In4Se3S (R3m), +1% uniaxial strain along [11-20], other dimensions held / HSE06+D3(BJ) / calculated E_g^dir: 1.168 eV / ΔE vs. the undeformed cell: 0.650 meV atom⁻¹ / uniaxial stress σ (positive in tension): 0.757 GPa
gold aluminum sulfide (AuAlS2) (#13), +2.25% uniaxial strain along [001] / DD-PBE0 / calculated E_g^dir: 2.326 eV
CdZnSSe (#115) / evGW0@r2SCAN / calculated E_g^dir: 2.312 eV; vs measured: Cd0.5Zn0.5S0.5Se0.5 (wurtzite, P63mc): band gap 2.43 eV (film, 300 K, optical transmission)
Mg4SSe2Te (#115) / PBEsol+D3 / calculated E_g^dir: 1.949 eV
cubic magnesium dioxide, -1.5% biaxial strain in the (001) plane / HISS / calculated E_g^dir: 8.193 eV / ΔE vs. the undeformed cell: 4.279 meV atom⁻¹ / mean in-plane normal stress in the tension-positive convention: -5.060 GPa; vs measured: MgO2 (Pa-3): optical gap 4.41 eV (nanostructure, UV-Vis absorption)
KNa2POS3 (#8) / DFT-HSE06 / calculated E_g^dir: 4.387 eV
WSSe (P-3m1), -2.4% biaxial strain in the (0001) plane / HSE06+D3(BJ) / calculated E_g^dir: 2.513 eV; vs measured: WSSe (alloy, P63/mmc): optical gap 1.77 eV (1 layer, micro-photoluminescence peak)
LaAgMo2O8 (I-4) / DFT-HSE06 / calculated E_g^dir: 4.067 eV